Crystal; Space group; System; Functional; Volume [Å³/atom]; lab value
monoclinic Sc2Al3B3N8; Pm; -; PBEsol; 9; -
Fe5Pt3Ni2; P2/m; -; MACE-MPA-0 (machine-learned potential); 13; -
trigonal MoSi3C4; P3m1; -; MACE-MPA-0 (machine-learned potential); 11; -
monoclinic Ga2InBAs4; Pm; biaxial ε_∥ = +1.2%, (001) plane; r2SCAN; 22; -
Ti3Co3Ge2Si; P-62m; -1% biaxial strain in the (0001) plane; PBEsol; 13; -
monoclinic Sn2Si3GeP8; Pm; -; PET-MAD-S 1.6 (machine-learned potential); 23; -
CaF2-type NiSi2; -; -; LDA; 13; volume = 13.17 Å³/atom (diffraction)
monoclinic SnSi3C2Ge2; Pm; external pressure of 10 GPa; PBEsol; 14; -
monoclinic In4Al2P5Sb; Cm; -; PET-MAD-S 1.6 (machine-learned potential); 25; -
hexagonal magnesium gallium oxide Mg4Ga2O7; P6_3/mmc; external pressure of 8 GPa; MACE-MPA-0 (machine-learned potential); 11; -
tetragonal lithium niobium oxide Li4NbO4; I4/m; uniaxial strain ε = -1.5% along [100]; PET-MAD-S 1.6 (machine-learned potential); 11; -
hcp Cu; -; -; SevenNet-l3i5 (machine-learned potential); 12; Cu (Fm-3m): volume = 11.79 Å³/atom (293 K, diffraction)
orthorhombic HfVRe intermetallic; Imma; -; PET-MAD-S 1.6 (machine-learned potential); 17; -
tetragonal potassium iron selenide KFe2Se2; I4/mmm; external pressure of 1.5 GPa; PET-OMat-S (machine-learned potential); 19; -
tetragonal ordered Ge0.5Si0.5C; P-4m2; biaxial ε_∥ = -2.25%, (001) plane; PBE; 11; -
tetragonal BaBiO2Br; I4mm; uniaxial strain ε = +2% along [110]; PBEsol+D3(BJ); 21; -
TaVO5; Pm; -; PET-OMat-S (machine-learned potential); 13; TaVO5 (Pnma): volume = 16.19 Å³/atom (diffraction)
trirutile CoTa2O6; -; treated as non-magnetic; r2SCAN; 11; CoTa2O6 (P42/mnm): volume = 11.43 Å³/atom (diffraction)
orthorhombic SrAg2 intermetallic; Imma; biaxial ε_∥ = +2%, (001) plane; PBE; 27; unstrained SrAg2 (Imma): volume = 25.57 Å³/atom (diffraction)
alpha-Si3N4; P31c; +1.5% biaxial strain in the (11-20) plane; GFN1-xTB (tight binding); 12; unstrained Si3N4 (P31c): volume = 10.49 Å³/atom (diffraction)
PbSn; F-43m; -; PBE; 40; -
trigonal ordered Cd0.5Hg0.5Te; P3m1; ordered P3m1 structure with 50% unlike-atom pairs; PBE; 37; -
CuSn3O4; P4mm; at 1.5 GPa; rev-vdW-DF2; 16; -
ZrHfSi2O8; Imm2; -; PBEsol; 10; -